DFT results

## triclinic Cu14MgHg6In13BS35 [#1]
r2SCANh results
volume: 21.5 Å³ per atom

## cubic La3Ga3V2O12 [#230]
r2SCAN results
volume: 12.8 Å³ per atom

## monoclinic CuZnAl2GeSi2BN8 [#7]
HSE06 results
volume: 9.7 Å³ per atom

## monoclinic LiN3O4·2H2O [#15]
r2SCAN+rVV10 results
volume: 9.2 Å³ per atom

## tetragonal CsTb7Ni4Cu12Si14Bi2 [#123]
r2SCAN results
volume: 17.1 Å³ per atom

## orthorhombic Sm2GeSb [#63]
r2SCAN results
volume: 28.0 Å³ per atom

## tetragonal BaTh2W6Si6C3 [#123]
r2SCAN results
volume: 17.0 Å³ per atom

## ZnBeSi2N4 [I-4]
r2SCAN results
volume: 9.3 Å³ per atom

## trigonal PbLaBiO6 [#149]
r2SCAN results
volume: 15.6 Å³ per atom

## monoclinic AgCuBeSiTe4 [#3]
HSE06+D3 results
volume: 25.2 Å³ per atom

## hexagonal CuIn2Ga2O7 [#194]
r2SCAN results
volume: 11.7 Å³ per atom

## orthorhombic Co2SeS3 [#19]
r2SCAN results
volume: 15.0 Å³ per atom

## cubic PuV2O7 [#205]
r2SCAN results
volume: 19.6 Å³ per atom

## rhombohedral RbHf3TiN5 [#160]
r2SCAN results
volume: 12.8 Å³ per atom

## Lu6Nb3C8 [P1]
r2SCAN results
volume: 14.3 Å³ per atom

## β-SrCN2
r2SCAN+rVV10 results
volume: 17.0 Å³ per atom
expt.: volume 17.12 Å³/atom (293 K, diffraction)

## orthorhombic Mg2Zn16P6Se9 [#22]
r2SCAN+rVV10 results
volume: 20.7 Å³ per atom

## Ta2W17Ir [P4/nmm]
r2SCAN results
volume: 16.1 Å³ per atom

## monoclinic FeNiAs4 [#10]
r2SCAN results
volume: 15.7 Å³ per atom

## RaNb2O3 [I4/mmm]
r2SCAN results
volume: 16.0 Å³ per atom

## rhombohedral CdSnP2 [#160]
r2SCAN+rVV10 results
volume: 25.5 Å³ per atom

## KLaCu2Sb2S6 [Pmn21]
r2SCAN+rVV10 results
volume: 22.6 Å³ per atom

## YHf5Zr9O29Cl [P1]
SCAN results
volume: 12.6 Å³ per atom

## hexagonal Be3TaN3 [#194]
r2SCAN results
volume: 7.9 Å³ per atom

## GaTaF6 [R-3]
r2SCAN results
volume: 15.1 Å³ per atom

## orthorhombic Pt3Ga2GeSi3 [#59]
r2SCAN results
volume: 16.7 Å³ per atom

## ReAs [P213]
r2SCAN results
volume: 15.8 Å³ per atom

## monoclinic BPH [#8]
HSEsol results
volume: 11.1 Å³ per atom

## monoclinic Y2MgCd3As2Se4 [#8]
r2SCAN+rVV10 results
volume: 25.9 Å³ per atom

## orthorhombic TaMo2N4 [#51]
r2SCAN results
volume: 11.1 Å³ per atom

## monoclinic LuSb3O9 [#11]
r2SCAN results
volume: 12.0 Å³ per atom

## tetragonal CsNi4Rh4Zn2As4 [#123]
r2SCAN+rVV10 results
volume: 16.6 Å³ per atom